Computed values

formula; symmetry; experimental value; theory; result
Au4Zn3Ga intermetallic; I4/mmm; -; r2SCAN; "field gradient Vzz (Ga) 0.55 ×10²¹ V/m²; field gradient's asymmetry (Ga) 0.00; quadrupole coupling size (Ga) 2.27 MHz; highest NQR line (Ga) 1.14 MHz"
Eu2CoAl4Ge2 (europium cobalt aluminum germanide); I4/mmm; -; r2SCAN; "field gradient Vzz (Ge) 0.87 ×10²¹ V/m²; field gradient's asymmetry (Ge) 0.00; quadrupole coupling size (Ge) 4.11 MHz; highest NQR line (Ge) 0.685 MHz"
BaAgZnF6; C2; -; r2SCAN; "field gradient Vzz (Zn) 2.73 ×10²¹ V/m²; field gradient's asymmetry (Zn) 0.85; quadrupole coupling size (Zn) 8.06 MHz; highest NQR line (Zn) 2.19 MHz"
Ag2 As1 Rb1 S4; I-42m; -; r²SCAN+rVV10; "field gradient Vzz (As) 0.87 ×10²¹ V/m²; field gradient's asymmetry (As) 0.00; quadrupole coupling size (As) 6.51 MHz; highest NQR line (As) 3.25 MHz; field gradient Vzz (S) 20.5 ×10²¹ V/m²; field gradient's asymmetry (S) 0.55"
InGa4 intermetallic; I4/mmm; -; r2SCAN; "field gradient Vzz (In) 2.30 ×10²¹ V/m²; field gradient's asymmetry (In) 0.00; quadrupole coupling size (In) 42.9 MHz; highest NQR line (In) 7.15 MHz"
Ta2VTe6 (tantalum vanadium telluride); C2/m; -; r²SCAN+rVV10; "field gradient Vzz (Ta) -16.5 ×10²¹ V/m²; field gradient's asymmetry (Ta) 0.49; quadrupole coupling size (Ta) 1263 MHz; highest NQR line (Ta) 264 MHz; field gradient Vzz (V) 2.49 ×10²¹ V/m²; field gradient's asymmetry (V) 0.85"
CsAcHfS4 (cesium actinium hafnium sulfide); P21/m; -; r²SCAN+rVV10; "field gradient Vzz (Cs) 4.17 ×10²¹ V/m²; field gradient's asymmetry (Cs) 0.46; quadrupole coupling size (Cs) 0.346 MHz; highest NQR line (Cs) 0.073 MHz; field gradient Vzz (Ac) 21.2 ×10²¹ V/m²; field gradient's asymmetry (Ac) 0.47"
Ba2RhZn4 intermetallic; I4/mmm; -; r2SCAN; "field gradient Vzz (Ba) -3.73 ×10²¹ V/m²; field gradient's asymmetry (Ba) 0.00; quadrupole coupling size (Ba) 21.3 MHz; highest NQR line (Ba) 10.6 MHz; field gradient Vzz (Rh) 9.39 ×10²¹ V/m²; field gradient's asymmetry (Rh) 0.00"
Cu2Sb2Se5; C2/m; -; r²SCAN+rVV10; "field gradient Vzz (Cu) -5.14 ×10²¹ V/m²; field gradient's asymmetry (Cu) 0.88; quadrupole coupling size (Cu) 27.3 MHz; highest NQR line (Cu) 15.3 MHz; field gradient Vzz (Sb) -16.1 ×10²¹ V/m²; field gradient's asymmetry (Sb) 0.05"
Ag2TaSe4 (silver tantalum selenide); P-42m; -; r²SCAN+rVV10; "field gradient Vzz (Se) -14.2 ×10²¹ V/m²; field gradient's asymmetry (Se) 0.62"
NaGaO2; Pna21; field gradient asymmetry = 0.4 (for Ga, by solid-state NMR, on a powder); r2SCAN; "field gradient Vzz (Na) -0.94 ×10²¹ V/m²; field gradient's asymmetry (Na) 0.45; quadrupole coupling size (Na) 2.36 MHz; highest NQR line (Na) 1.22 MHz; field gradient Vzz (Ga) -1.06 ×10²¹ V/m²; field gradient's asymmetry (Ga) 0.57"
Fe2CuGa intermetallic; I4/mmm; -; r2SCAN; "field gradient Vzz (Ga) -4.17 ×10²¹ V/m²; field gradient's asymmetry (Ga) 0.00; quadrupole coupling size (Ga) 17.3 MHz; highest NQR line (Ga) 8.63 MHz"
C1 N3 O4 Sc8; R-3m; -; r2SCAN; "field gradient Vzz (C) 0.19 ×10²¹ V/m²; field gradient's asymmetry (C) 0.00; field gradient Vzz (N) 0.56 ×10²¹ V/m²; field gradient's asymmetry (N) 0.76; quadrupole coupling size (N) 0.279 MHz; highest NQR line (N) 0.262 MHz"
Br4 I1 K5; I4/mmm; -; r²SCAN+rVV10; "field gradient Vzz (I) 2.24 ×10²¹ V/m²; field gradient's asymmetry (I) 0.00; quadrupole coupling size (I) 37.2 MHz; highest NQR line (I) 11.2 MHz"
Ti2WGe6; C222; -; r2SCAN; "field gradient Vzz (Ti) 1.48 ×10²¹ V/m²; field gradient's asymmetry (Ti) 0.38; quadrupole coupling size (Ti) 8.84 MHz; highest NQR line (Ti) 1.87 MHz; field gradient Vzz (W) -5.59 ×10²¹ V/m²; field gradient's asymmetry (W) 0.68"
AgIn4Sn intermetallic; Fddd; -; r2SCAN; "field gradient Vzz (Ag) -1.10 ×10²¹ V/m²; field gradient's asymmetry (Ag) 0.44; field gradient Vzz (In) 3.02 ×10²¹ V/m²; field gradient's asymmetry (In) 0.65; quadrupole coupling size (In) 56.3 MHz; highest NQR line (In) 9.05 MHz"
H1 N2 P1; P212121; -; r2SCAN; "field gradient Vzz (P) -3.61 ×10²¹ V/m²; field gradient's asymmetry (P) 0.74; field gradient Vzz (H) 3.34 ×10²¹ V/m²; field gradient's asymmetry (H) 0.20; quadrupole coupling size (H) 0.231 MHz; highest NQR line (H) 0.185 MHz"
Zr2TaFe intermetallic; P4mm; -; r2SCAN; "field gradient Vzz (Ta) 14.7 ×10²¹ V/m²; field gradient's asymmetry (Ta) 0.00; quadrupole coupling size (Ta) 1127 MHz; highest NQR line (Ta) 241 MHz; field gradient Vzz (Fe) -1.09 ×10²¹ V/m²; field gradient's asymmetry (Fe) 0.00"
BaZnGaAl2 intermetallic; I4mm; -; r2SCAN; "field gradient Vzz (Al) -1.99 ×10²¹ V/m²; field gradient's asymmetry (Al) 0.10; quadrupole coupling size (Al) 7.05 MHz; highest NQR line (Al) 2.11 MHz"
YbTaO4; P2/c; -; r2SCAN; "field gradient Vzz (Ta) -29.4 ×10²¹ V/m²; field gradient's asymmetry (Ta) 0.22; quadrupole coupling size (Ta) 2255 MHz; highest NQR line (Ta) 481 MHz"
scheelite-type YVO4; I41/a; -; r2SCAN; "field gradient Vzz (O) 3.09 ×10²¹ V/m²; field gradient's asymmetry (O) 0.58; quadrupole coupling size (O) 1.92 MHz; highest NQR line (O) 0.543 MHz"
La6Ru2Zn; C2/m; -; r2SCAN; "field gradient Vzz (Ru) 12.5 ×10²¹ V/m²; field gradient's asymmetry (Ru) 0.21; quadrupole coupling size (Ru) 139 MHz; highest NQR line (Ru) 41.3 MHz; field gradient Vzz (Zn) -1.82 ×10²¹ V/m²; field gradient's asymmetry (Zn) 0.76"
Sc4Ni3Zn intermetallic; P4/mmm; -; r2SCAN; "field gradient Vzz (Sc) 0.29 ×10²¹ V/m²; field gradient's asymmetry (Sc) 0.13; quadrupole coupling size (Sc) 1.56 MHz; highest NQR line (Sc) 0.333 MHz"
LiLaF4 (lithium lanthanum fluoride); I41/a; -; r2SCAN; "field gradient Vzz (Li) 0.082 ×10²¹ V/m²; field gradient's asymmetry (Li) 0.00; quadrupole coupling size (Li) 0.079 MHz; highest NQR line (Li) 0.040 MHz; field gradient Vzz (La) -7.84 ×10²¹ V/m²; field gradient's asymmetry (La) 0.00"
La2NiAu3 intermetallic; Pmm2; -; r2SCAN; "field gradient Vzz (Ni) -5.85 ×10²¹ V/m²; field gradient's asymmetry (Ni) 0.72; quadrupole coupling size (Ni) 22.9 MHz; highest NQR line (Ni) 12.4 MHz"
Tl2SrSe2 (thallium strontium selenide); R-3m; -; r²SCAN+rVV10; "field gradient Vzz (Tl) -6.09 ×10²¹ V/m²; field gradient's asymmetry (Tl) 0.00; field gradient Vzz (Sr) 0.36 ×10²¹ V/m²; field gradient's asymmetry (Sr) 0.00; quadrupole coupling size (Sr) 2.68 MHz; highest NQR line (Sr) 0.447 MHz"
Ba2In3Sn; Pmm2; -; r2SCAN; "field gradient Vzz (Sn) -9.88 ×10²¹ V/m²; field gradient's asymmetry (Sn) 0.33"
W2MoSe6 (tungsten molybdenum selenide); P-6m2; -; r²SCAN+rVV10; "field gradient Vzz (W) -17.3 ×10²¹ V/m²; field gradient's asymmetry (W) 0.00; field gradient Vzz (Mo) -7.09 ×10²¹ V/m²; field gradient's asymmetry (Mo) 0.00; quadrupole coupling size (Mo) 3.77 MHz; highest NQR line (Mo) 1.13 MHz"
NaCaCuF6; P-31c; -; r2SCAN; "field gradient Vzz (F) 12.2 ×10²¹ V/m²; field gradient's asymmetry (F) 0.26"
Mg2HfAl5; I4/mmm; -; r2SCAN; "field gradient Vzz (Mg) -0.13 ×10²¹ V/m²; field gradient's asymmetry (Mg) 0.00; quadrupole coupling size (Mg) 0.631 MHz; highest NQR line (Mg) 0.189 MHz; field gradient Vzz (Hf) -8.31 ×10²¹ V/m²; field gradient's asymmetry (Hf) 0.00"
FrSnSbTe3; P21/m; -; r²SCAN+rVV10; "field gradient Vzz (Fr) -13.2 ×10²¹ V/m²; field gradient's asymmetry (Fr) 0.90; field gradient Vzz (Sn) -9.89 ×10²¹ V/m²; field gradient's asymmetry (Sn) 0.06; field gradient Vzz (Sb) -2.23 ×10²¹ V/m²; field gradient's asymmetry (Sb) 0.65"
KAgPd2F8; P2/m; -; r2SCAN; "field gradient Vzz (K) -1.24 ×10²¹ V/m²; field gradient's asymmetry (K) 0.77; quadrupole coupling size (K) 1.80 MHz; highest NQR line (K) 0.987 MHz; field gradient Vzz (Ag) 5.47 ×10²¹ V/m²; field gradient's asymmetry (Ag) 0.91"